Computed values

We ran DFT-PBEsol on tetragonal TlGaTeSe [P4/mbm] and found that its average volume per atom is 27.5 A^3/atom.
When cubic CoPb<sub>2</sub>TeO<sub>6</sub> is calculated with SevenNet-l3i5 (machine-learned potential) (remark: not the ground state), the average volume per atom is 13.3 A^3/atom. In the lab, it shows a volume of 12.82 Å³/atom (diffraction).